Task: estimate the DFT-r2SCAN result for ScCu2YTe4 (P2/m, #10).
Answer: ΔHf -0.98 eV/atom

Q: What does DFT-r2SCAN give for MgAg2Cd (Fm-3m)?
A: The volume is 18.3 Å3/atom.
When MgAg2Cd (Fm-3m) is measured, the volume is 18.29 Å³/atom (diffraction).

Q: What does r2SCAN, harmonic give for Ga6Ra5O14 (Cmc21, #36)?
A: The minimum optical phonon frequency at q = 0 (r2SCAN, imaginary given as negative) is -7 cm⁻¹, the highest Γ-point phonon frequency without LO-TO splitting (r2SCAN) is 739 cm⁻¹, the softest cell-doubling zone-boundary phonon in r2SCAN (imaginary frequencies given as negative) is 4 cm⁻¹ and the ω_max (r2SCAN) is 745 cm⁻¹.

Task: estimate the DFT-HSE06 result for cubic strontium titanate.
Answer: volume 11.8 Å3/atom
In the lab, it shows a volume of 11.85 Å³/atom (diffraction).

Task: estimate the DD-r2SCANH with spin-orbit coupling result for Ba2BiInS5 (Cmc21).
Answer: Eg^dir − Eg (DD-r2SCANH) 0.43 eV

Q: What does r2SCAN+U give for a (321)-oriented surface of sodalite-type tetracalcium trialuminate (remark: may be polar)?
A: The E_surf is 1.50 J/m².

Task: estimate the r2SCAN, for the best-conducting or the mean polarisation result for Ni (nickel).
Answer: energy of the first plasmon for the polarisation of highest conductivity or averaged over polarisations 5.12 eV

Task: estimate the DFT-r2SCAN result for Heusler AlVNi2.
Answer: crystallographic density Dx 6.84 g/cc, energy relative to competing phases 39 meV/atom, atomisation energy per atom 4.78 eV/atom and density of states at the Fermi level 0.76 per eV per atom

Task: estimate the r2SCAN+rVV10 result for a (110)-oriented surface of SnLi2SeS2 (Cmc21, #36).
Answer: E_surf 0.54 J/m²

Q: What does DFT-r2SCAN give for FeMnB2 (Amm2, #38)?
A: The intermediate-to-maximum principal plasma frequency ratio is 0.94, the integrated solar absorptance A_sol of an optically flat surface is 44 %, the visible light transmittance of a film 10 nm thick is 24 %, the plasmonic figure of merit −ε′/ε″ at 633 nm is 0.00, the spectral reflectance at 633 nm is 54 % and the polarised reflectance contrast ΔR at 633 nm is 9 points.

Task: estimate the DFT-r2SCAN result for the (001) surface of Mg3MnTe4 (P-4m2).
Answer: E_surf 0.52 J/m²

Q: What does DFT-r2SCAN give for SrGa2O4 (strontium gallate) (P21/m, #11)?
A: The r2SCAN Boltzmann-transport lattice thermal conductivity κl along the best-conducting direction at 300 K is 10.86 W/m·K.

Task: estimate the DFT-PBEsol result for Co8NbHf2Sc (R3m, #160).
Answer: bulk elastic modulus 218 GPa

Task: estimate the DFT-r2SCAN result for CrB-type niobium monoboride.
Answer: ΔHf -0.86 eV/atom

Q: What does DFT-HSE06 give for Ca5Si2N6 (C2/c, #15)?
A: The calculated band-gap energy is 3.34 eV.

Task: estimate the r2SCAN+rVV10 result for the (10-13) surface of CaGa2 (P63/mmc).
Answer: E_surf 1.17 J/m²

Task: estimate the DFT-HSE06 result for V4Mg2O9 (C2/c, #15).
Answer: calculated band-gap energy 1.10 eV

Q: What does DFT-r2SCAN give for Pd2NbTe3 (P21/m, #11)?
A: The bulk resistivity at room temperature is 131.8 uOhm cm.

Q: What does DFT-r2SCAN give for TaBSe (R-3m, #166)?
A: The bulk elastic modulus is 57 GPa.

Q: What does DFT-r2SCAN give for ZnNiPr (P-62m, #189)?
A: The ΔHf is -0.33 eV/atom.

Task: estimate the DFT-r2SCAN result for TbCoC (P42/mmc) (remark: 4f moments left out).
Answer: maximum atomic magnetic moment μ_max 1.34 Bohr magnetons, spontaneous magnetization 0.00 T, abs(P(EF)) 0.00 % and energy of the lowest non-ferromagnetic order relative to the ferromagnetic state -67 meV per magnetic atom

Q: What does DFT-r2SCAN give for half-Heusler MnCoSb (F-43m)?
A: The ΔHf is -0.14 eV/atom.

Task: estimate the DFT-r2SCAN result for NiYGe2 (Cmcm, #63).
Answer: bulk elastic modulus 110 GPa

Task: estimate the DFT-r2SCAN result for a (011)-oriented surface of NiMnO3H (Cmc21, #36) (remark: may be polar).
Answer: E_surf 1.14 J/m²

Task: estimate the DFT-r2SCAN result for CrB-type PtZr.
Answer: spin polarization P of the electric current (P < 0 for minority spin) 0.00 %, ωp,min over all directions 3.35 eV, free-carrier plasma frequency along the direction where it is highest 4.66 eV, resistivity scaling figure of merit ρ0 × λ 18.2 10⁻¹⁶ Ω m², best-axis ρλ product 13.0 10⁻¹⁶ Ω m² and resistivity × electron MFP, worst axis 23.3 10⁻¹⁶ Ω m²

Q: What does DFT-HSE06 give for RhRb3F6 (Fm-3m, #225)?
A: The calculated band-gap energy is 4.79 eV.

Task: estimate the G0W0 from r2SCAN result for SnKO2 (P-1, #2).
Answer: G₀W₀ onset energy for fast impact ionization by hot electrons 8.09 eV, calculated G0W0 band gap used for the impact ionization rates 4.40 eV, G0W0 onset energy for rapid impact ionization by hot holes 6.0 eV and G_0W_0 lifetime τe at E − E_CBM = 15 eV 1.06 fs

Task: estimate the r2SCAN+rVV10 result for ordered Mg0.5Cd0.5SiAs2 (I-4, #82).
Answer: crystallographic density Dx 4.37 g/cc, energy relative to competing phases -1 meV/atom and atomisation energy per atom 3.43 eV/atom

Q: What does DFT-r2SCAN give for PdCuRbSe5 (P21/m, #11)?
A: The G is 14 GPa and the Young's modulus E is 35 GPa.

Task: estimate the DFT-HSE06 result for ordered GaAs0.875P0.125 (F-43m, #216).
Answer: crystallographic density Dx 5.11 g/cc and energy relative to competing phases 4 meV/atom

Task: estimate the r2SCAN+rVV10 result for a (010)-oriented surface of Bi2Pb2Mg (Cmc21, #36).
Answer: vacuum work function 4.01 eV

Q: What does DFT-r2SCAN give for SnBa2S4 (P21/c, #14)?
A: The ΔHf is -1.68 eV/atom.